GaAl3N4 (#12)
functional: HSE06@PBE
calculated VBM–CBM gap: 4.0 eV
experiment: Al0.75Ga0.25N (alloy, wurtzite, P63mc): band gap = 5.25 eV (film, 300 K, deep-UV photoluminescence)

KBaZrNbO6 (#216)
functional: DFT (PBEsol)
calculated VBM–CBM gap: 2.3 eV

MnHfO3 (#161)
functional: DFT (r2SCAN)
remark: not the ground state
max. atomic spin moment ms: 4.504 μ_B

Nb2W2SSe7 (Pm), +2% biaxial strain in the (001) plane
functional: PBE+D3(BJ)
density of states within about 0.4 eV of the Fermi energy: 0.446 states/eV per atom
strain energy: 9.663 meV atom⁻¹
average in-plane stress (tensile positive): 3.855 GPa

LiTi3O4 (#65), at p = 20 GPa
functional: PBE+U
calculated VBM–CBM gap: 0.0 eV

CdAuSb (P4/nmm), at 4 GPa
functional: DFT-LDA
cell volume per atom: 23 A^3/atom

Al5P3As2 (#160)
functional: PET-OMat-S (machine-learned potential)
cell volume per atom: 22 A^3/atom

α-NaAlO2 (R-3m), +2.4% biaxial strain in the (0001) plane
functional: DFT-LDA
hole effective mass (harmonic mean over directions): 2.092 m0

GaAlNSb (P3m1)
functional: HSE03
calculated VBM–CBM gap: 0.0 eV

AlBP2 (#115)
functional: DFT (PBEsol)
cell volume per atom: 16 A^3/atom

CoNiGeSi (#25), -3% equibiaxial strain in (100), other strain components zero
functional: DFT (PBEsol)
Fermi-surface average of vF: 3.293 10⁵ m/s
strain energy: 33.69 meV atom⁻¹
average in-plane stress (tensile positive): -15.75 GPa

NbAg (#221)
functional: DFT (PBE)
calculated VBM–CBM gap: 0.0 eV